DFT results

Compound  Symmetry  System  Method  Remark  Result  measured
half-Heusler ZrCoSb  -  -  GGA-PBEsol  -  electron effective mass 1.67 m₀  -
(100)-oriented Sr2ZrTiO6 surface  I4/m, no. 87  8.4 Å thick film  LDA+U  doubtful: it includes the strain energy of another functional's geometry  surface energy σ 1.52 J/m²  -
(010)-oriented TaW2Ge2Si4 surface  Cm, no. 8  4.6 Å thick film  GGA-PBEsol  -  nearest-neighbor distance averaged over all atoms 2.530 Å; vertical distance between the film's topmost and bottommost nuclei 3.240 Å; shortest interatomic distance d_min 2.466 Å  -
TiAl2  Cmmm, no. 65  -  GGA-PBE  -  cell volume per atom 15.9 Å³ per atom  volume = 16.09 Å³/atom (diffraction)
HfTiSi4  F222, no. 22  -  GGA-PBEsol  -  electronic DOS in a window of about ±0.4 eV centered on the Fermi energy 0.337 states/eV per atom  -
(110)-oriented L1₀-ordered AgAu surface  -  10.3 Å thick film  RPBE  -  workfunction 4.20 eV  -
LiSc2Pt  Fm-3m, no. 225  Y_Sc center, 1 of 16 replaced  r²SCAN  -  substitution energy E_sub 0.29 eV  -
(11-20)-oriented Ge4Si3C surface  P3m1, no. 156  7.5 Å thick film  GGA-PBEsol  -  workfunction 4.57 eV  -
hcp elemental magnesium  P63/mmc, no. 194  -  r²SCAN  -  electronic DOS in a window of about ±0.4 eV centered on the Fermi energy 0.342 states/eV per atom  -
(010)-oriented InGaAl2N4 surface  Cm, no. 8  8.1 Å thick film  GGA-PBE  -  valence band maximum below the vacuum level 5.43 eV  -
1T-platinum(IV) selenide  P-3m1, no. 164  -  DFT-LDA  doubtful: it includes the strain energy of another functional's geometry  formation energy -0.32 eV per atom  -
RbKAl2F8  Cmmm  neutral F vacancy (site 1 of 3), 24-atom cell, from the pure elements  SevenNet-l3i5 (machine-learned potential)  -  E_f 5.63 eV  -
W2S3Se  P3m1  neutral W vacancy (next to 6 S), under +1% of biaxial strain in the (0001) plane, 24-atom cell, from the pure elements  PBE+D3(BJ)  -  E_f 6.31 eV  -
c-boron nitride  -  -  HSE03  -  calculated band gap 5.53 eV  band gap = 6.4 eV (zincblende, 300 K)
(11-20)-oriented NaNCO surface  R3m, no. 160  6.9 Å thick film  HSE06@PBE  -  calculated band gap 5.93 eV  -
MgGeN2  P3m1  (11-20) surface, 4.8 Å film  PET-OMat-S (machine-learned potential)  -  surface energy σ 1.24 J/m²  -